DFT results

GGA-PBE run on RuB4 (Pnnm), at 8 GPa finished: cell volume per atom = 8.0 A^3/atom
GGA-PBEsol run on ordered MgSn0.5Ge0.5O3 (R3), at 4 GPa finished: cell volume per atom = 10.3 A^3/atom
LDA run on Zr2Hf2C3N (R3m), -0.75% uniaxial strain along [0001] finished: density of states N(E) averaged over approximately E_F ± 0.2 eV = 0.154 states/eV per atom
LDA run on SnTaSe4 (P2/m), +4.5% uniaxial strain along [001] finished: DOS at the Fermi level = 0.525 states/eV per atom, longitudinal stress in uniaxial tension (+) or compression (−) = 3.887 GPa
GGA-PBE run on Bi2CoK4 (C2221) finished: magnetic moment per atom = 0.00 μ_B/atom
MACE-MPA-0 (machine-learned potential) run on CsCl-type ScMg finished: cell volume per atom = 23.2 A^3/atom
GGA-PBEsol run on HfZrSnSe6, sheet finished: electron affinity = 5.66 eV
GGA-PBEsol run on ordered W0.75Mo0.25O3 (P4), -3.6% biaxial strain in the (100) plane, other dimensions held (remark: doubtful) finished: conduction-band effective mass = 0.24 m₀
MACE-MPA-0 (machine-learned potential) run on beta-ZnNi (Pm-3m) (remark: without LO-TO splitting) finished: maximum zone-center phonon frequency (no LO-TO splitting) = 214 1/cm
GGA-PBE run on ordered Hg0.25Zn0.75S (P3m1), -0.75% biaxial strain in the (0001) plane (remark: doubtful) finished: static k value = 11.8
r2SCAN+rVV10 run on 1T-nickel ditelluride (P-3m1) finished: density of states N(E) averaged over approximately E_F ± 0.2 eV = 0.506 states/eV per atom, ⟨v_F⟩ = 5.868 10⁵ m/s
PBE0@PBE run on SrZrO3 (strontium zirconate) (Imma) finished: calculated bandgap energy = 6.15 eV
GGA-PBEsol run on half-Heusler BiNiY (F-43m), +1.5% biaxial strain in the (001) plane (remark: without LO-TO splitting) finished: maximum zone-center phonon frequency (no LO-TO splitting) = 182 1/cm
PET-OMat-S+D3(BJ) (machine-learned potential) run on ordered BaZr0.5Ti0.5O3 (Fm-3m), +1.5% uniaxial strain along [110], other dimensions held finished: elastic strain energy = 2.796 meV atom⁻¹, longitudinal stress in uniaxial tension (+) or compression (−) = 4.243 GPa
GGA-PBE run on ordered Ga0.5In0.5N (R-3m) finished: lowest Γ-point phonon frequency excluding acoustic modes (imaginary reported as negative) = 118.3 1/cm
revTPSS run on Sn2V (P6222) finished: calculated bandgap energy = 0.00 eV
GGA-PBEsol run on WMoO5 (Pmc21) finished: cell volume per atom = 16.7 A^3/atom
GGA-PBEsol run on Ag3Cu3Sn2 (Pm), -1% uniaxial strain along [001] finished: density of states N(E) averaged over approximately E_F ± 0.2 eV = 0.252 states/eV per atom, elastic strain energy = 0.213 meV atom⁻¹, longitudinal stress in uniaxial tension (+) or compression (−) = -0.371 GPa
MACE-MPA-0+D3(BJ) (machine-learned potential) run on Ga6PAs5 (Cm) finished: cell volume per atom = 22.4 A^3/atom
GGA-PBE run on ordered Hg0.75Cd0.25S0.5Te0.5 (P4/mmm) finished: cell volume per atom = 25.7 A^3/atom
SCAN run on CrB-type vanadium monoboride, +1.5% biaxial strain in the (001) plane finished: calculated bandgap energy = 0.00 eV [observed: unstrained VB (Cmcm): band gap = 0 eV (metallic, no gap)]
PET-OMat-S (machine-learned potential) run on ordered Pd2Si0.5Ge0.5 (P-6m2) finished: cell volume per atom = 14.9 A^3/atom
PW91 run on Ca3Ag3As2P (P3) (remark: doubtful: it includes the strain energy of another functional's geometry) finished: configurational energy (P-62m ordering taken as zero) = -2.939 meV atom⁻¹
AM05 run on orthorhombic CrVO4 (Cmcm) (remark: not the ground state) finished: magnetic moment per atom = 0.50 μ_B/atom
WC run on RuLaBa2O6 (P-1), +1% uniaxial strain along [100] (remark: doubtful: the gap is so narrow that the bands may be crossed or inverted) finished: calculated bandgap energy = 0.08 eV
GGA-PBEsol run on awaruite (FeNi3), at 2.5 GPa finished: lowest Γ-point phonon frequency excluding acoustic modes (imaginary reported as negative) = 213.9 1/cm
TASK run on MgSnSTe (R3m), -1.5% biaxial strain in the (0001) plane, other dimensions held finished: calculated E_g^dir = 2.007 eV
GGA-PBE run on NiAs-type chromium antimonide, spins alternating (10-10) planes (remark: doubtful: it includes the strain energy of another functional's geometry) finished: energy referenced to the state obtained from a ferromagnetic (FM) initial guess = 85.14 meV per Cr atom
LDA run on CdHg2Te3 (Imm2), +2.4% biaxial strain in the (001) plane finished: calculated bandgap energy = 0.00 eV
GGA-PBE run on ordered CdS0.25Se0.25Te0.5 (P2/m) finished: density of states N(E) averaged over approximately E_F ± 0.2 eV = 0.266 states/eV per atom, Hill shear modulus = 22.72 GPa, Hill-averaged Young's modulus = 59.85 GPa
GW (G₀W₀@PBE) run on ordered W0.5Mo0.5S2 (P-6m2), +2.4% uniaxial strain along [11-20], other dimensions held finished: calculated bandgap energy = 1.14 eV [observed: unstrained W0.5Mo0.5S2 (alloy, P63/mmc): band gap = 1.4 eV (photoluminescence at ambient conditions)]
r²SCAN run on Zintl phase sodium thallide finished: density of states N(E) averaged over approximately E_F ± 0.2 eV = 0.322 states/eV per atom, ⟨v_F⟩ = 6.796 10⁵ m/s